First-principles data

Formula; Symmetry; Case; Method; Remark; Result; expt.
HfAu3; Pmmn; -; DFT-PBEsol; -; formation energy -0.53 eV per atom; -
CdSiP2; I-42d; -; PBE+D3; -; "longitudinal speed of sound 5.79 km/s; transverse speed of sound 3.13 km/s; Debye temperature 374 K"; Debye temperature = 282 K (chalcopyrite)
chalcopyrite ZnGeAs2; I-42d; -; PBE0; -; formation energy -0.23 eV per atom; formation enthalpy = -73.2 kJ/mol
U3Si; I4/mcm; -; PBE0; -; net magnetic moment 0.01 μB per atom; -
orthorhombic LiInS2; -; -; B3LYP; -; volume 23.8 Å³ per atom; volume = 22.43 Å³/atom (diffraction)
Li2SO4·H2O; P2_1; -; DFT-HSE06; -; calculated band gap 7.58 eV; -
AlCl3; C2/m; -; r2SCAN+D4; -; volume 22.4 Å³ per atom; volume = 22.09 Å³/atom (diffraction)
AlB2-type ScB2; P6/mmm; -; DFT (LDA); -; "lattice constant a 3.099 Å; lattice constant c 3.456 Å"; a = 3.146, c = 3.518 Å (hexagonal)
orthorhombic ZnSb; Pbca; -; BEEF-vdW; -; "longitudinal speed of sound 3.57 km/s; transverse speed of sound 2.09 km/s; Debye temperature 232 K"; longitudinal speed of sound = 4.088 km/s (polycrystal, 295 K, ultrasonic pulse-echo), transverse speed of sound = 2.206 km/s (polycrystal, 295 K, ultrasonic pulse-echo), Debye temperature = 248 K (orthorhombic ZnSb, single crystal, calorimetric, heat capacity)
Ba5Nb4O15; P-3m1; -; revPBE; -; calculated band gap 2.77 eV; band gap = 3.85 eV (layered perovskite)
antifluorite Li2Te; Fm-3m; -; rev-vdW-DF2; -; volume 22.8 Å³ per atom; volume = 22.93 Å³/atom (diffraction)
Li2MoO3(TeO3); P2_1/c; -; DFT-r2SCAN; -; "lattice constant a 5.382 Å; lattice constant b 13.055 Å; lattice constant c 8.442 Å; cell angle β 124.51 degrees"; -
ErPO4; I41/amd; -; HSE06+D3; -; formation energy -3.28 eV per atom; formation enthalpy = -1985 kJ/mol, or -3.429 eV/atom (powder, 298 K, oxide-melt drop solution calorimetry)
monoclinic NiP2; -; -; DFT-r2SCAN; -; volume 14.7 Å³ per atom; volume = 14.59 Å³/atom (diffraction)
cubic KZnF3; -; -; PBE0; of the electrons alone, at long wavelengths; "refractive index 1.47; birefringence 0.000"; refractive index = 1.53 (at 589 nm)
zircon-type LuPO4; -; -; DFT (LDA); -; calculated band gap 6.22 eV; band gap = 8.27 eV (approximate)
C15 ZrCo2; -; -; r2SCAN+rVV10; -; net magnetic moment 0.67 μB per atom; -
CaV2O6; C2/m; -; DFT-PBEsol; -; calculated least direct gap 2.87 eV; -
dwornikite (NiSO4·H2O); -; -; r2SCAN+D4; -; calculated least direct gap 3.28 eV; -
RbClO3; R3m; -; revPBE; it relaxed far from the starting structure; calculated band gap 5.44 eV; -
Y3Fe5O12; Ia-3d; -; HSEsol; -; Debye temperature 576 K; Debye temperature = 600 K
Ba2BiInS5; Cmc2_1; -; r2SCAN+rVV10; -; formation energy -1.52 eV per atom; -
TbPO4; I4_1/amd; -; revTPSS; -; "lattice constant a 6.953 Å; lattice constant c 6.043 Å"; a = 6.94, c = 6.068 Å (tetragonal)
Rb2TeI6; Fm-3m; after r2SCAN+rVV10 structural relaxation; QSGW; -; calculated least direct gap 3.12 eV; -